First-principles data

ordered AlP0.5As0.5 (P-4m2); DFT-PBEsol; a-axis length 3.940 Å; c lattice constant 5.572 Å; density ρ 3.069 g/cm^3; average nearest-neighbor distance 2.399 Å
NaBi (P4/mmm); DFT-PBEsol; a-axis length 3.364 Å; c lattice constant 4.899 Å; density ρ 6.950 g/cm^3; average nearest-neighbor distance 3.364 Å; vs measured: a = 3.46 Å (tetragonally distorted CsCl (AuCu type), CsCl-like cell, one formula unit), density 6.65 g/cm³ (X-ray)
Ta2Si (I4/mcm); DFT-PBEsol; a-axis length 6.137 Å; c lattice constant 5.039 Å; density ρ 13.65 g/cm^3; average nearest-neighbor distance 2.586 Å; shortest Ta–neighbor distance in the first coordination shell 2.620 Å; first-shell Ta bond distance (max.) 3.249 Å; vs measured: a = 6.142, c = 5.029 Å (C16), density 13.54 g/cm³ (X-ray)
MgCN2 (R-3m); DFT-r2SCAN; a-axis length 3.256 Å; c lattice constant 14.13 Å; density ρ 2.471 g/cm^3; average nearest-neighbor distance 1.467 Å; shortest N–neighbor distance in the first coordination shell 1.226 Å; first-shell N bond distance (max.) 1.226 Å; vs measured: a = 3.273, c = 14.128 Å (powder X-ray diffraction)